[DFT (PBE)] GaMn₃P (space group Pm-3m) (remark: not the ground state): volume = 16.9 Å³/atom
[MACE-MPA-0 (machine-learned potential)] Sr2RuTiO6 (space group P4/mmm), +0.8% biaxial strain in the (001) plane: volume = 12.6 Å³/atom
[PET-OMat-S (machine-learned potential)] Ni₃ZnO₄ (space group R-3m), +2% biaxial strain parallel to (0001): volume = 9.9 Å³/atom
[PET-OMat-S (machine-learned potential)] CrLiNaO₄ (space group Cmcm): volume = 13.0 Å³/atom
[PBE+D3(BJ)] ReNb₃S₈ (space group R3m): volume = 17.9 Å³/atom
[MACE-MPA-0 (machine-learned potential)] ordered Sn₀.₂₅Si₀.₇₅O₂ (space group C2), +3% biaxial strain parallel to (001): volume = 17.6 Å³/atom
[DFT (PBEsol)] B1 LaTe: volume = 32.6 Å³/atom; vs experiment: volume = 33.32 Å³/atom (diffraction)
[PET-OMat-S (machine-learned potential)] PdPtNb₂Si₂ (space group Pmn2₁), +1% biaxial strain parallel to (001): volume = 15.5 Å³/atom
[DFT (LDA)] MoAsI (space group R3m), +1% [1-100] uniaxial strain: volume = 21.3 Å³/atom
[DFT (PBEsol)] ordered InAl₀.₅Ga₀.₅O₃ (space group R3): volume = 10.6 Å³/atom
[GFN1-xTB (tight binding)] ordered InP₀.₅As₀.₅ (space group P-4m2), -1% biaxial strain parallel to (001): volume = 27.1 Å³/atom
[DFT (PBEsol)] TiAu2 (space group I4/mmm), +1.6% biaxial strain in the (001) plane: volume = 16.8 Å³/atom; vs experiment: unstrained TiAu2 (I4/mmm): volume = 16.74 Å³/atom (diffraction)
[PBE+D3(BJ)] HgO (space group P3₂21), +0.75% biaxial strain parallel to (0001): volume = 17.1 Å³/atom; vs experiment: unstrained HgO (Imm2): volume = 16.13 Å³/atom (diffraction)
[DFT (r2SCAN)] Cu₃Ru (space group Fm-3m): volume = 12.3 Å³/atom
[BLYP] Co₃Fe (space group Cmmm): volume = 11.6 Å³/atom
[PBE+D3(BJ)] wurtzite AlN (space group P63mc), +0.75% biaxial strain in the (0001) plane: volume = 10.5 Å³/atom; vs experiment: unstrained AlN (P63mc): volume = 10.43 Å³/atom (diffraction)
[PET-OMAD-S (machine-learned potential)] ordered Ga₀.₅In₀.₅As₀.₅Sb₀.₅ (space group C2/m): volume = 22.5 Å³/atom
[DFT (PBEsol)] IrTi₃Si₄ (space group Pm): volume = 14.1 Å³/atom
[DFT (r2SCAN)] ordered PbGe₁.₅Si₃.₅ (space group Cm): volume = 23.3 Å³/atom
[revTPSS] GaAlAs2 (space group P3m1): volume = 22.9 Å³/atom
[PET-MAD-S 1.6 (machine-learned potential)] B3V3N8 (space group P-6), -3% uniaxial strain along [1-100]: volume = 9.5 Å³/atom
[PET-MAD-S 1.6 (machine-learned potential)] α-quartz SiO₂ (space group P3₂21): volume = 12.6 Å³/atom; vs experiment: volume = 12.62 Å³/atom (diffraction)
[DFT (LDA)] graphite (C) (space group P6₃/mmc): volume = 8.7 Å³/atom; vs experiment: volume = 8.82 Å³/atom (diffraction)
[DFT (PBE)] TiNbGe₂ (space group Cmmm): volume = 16.6 Å³/atom
[DFT (r2SCAN)] HfTi2IrSi4 (space group Pm), +2.4% biaxial strain in the (001) plane: volume = 15.3 Å³/atom
[DFT (PBEsol)] Hf2GeSiO8 (space group P3m1): volume = 23.4 Å³/atom
[Stillinger-Weber (force field)] ordered Cd₀.₅Hg₀.₅Te (space group P3m1): volume = 33.8 Å³/atom
[DFT (PBEsol)] PbSi5N8 (space group R-3m), +4.5% biaxial strain in the (0001) plane: volume = 10.1 Å³/atom
[DFT (PBEsol)] Au2In (space group P63/mmc): volume = 18.5 Å³/atom
[DFT (LDA)] ordered In₀.₅Al₀.₅As₀.₅Sb₀.₅ (space group P3m1): volume = 27.7 Å³/atom
[DFT (PBEsol)] Ni₃Pt₄Fe₇ (space group Pm): volume = 12.3 Å³/atom
[PET-MAD-S 1.6 (machine-learned potential)] WTaN₂ (space group Pmm2): volume = 10.4 Å³/atom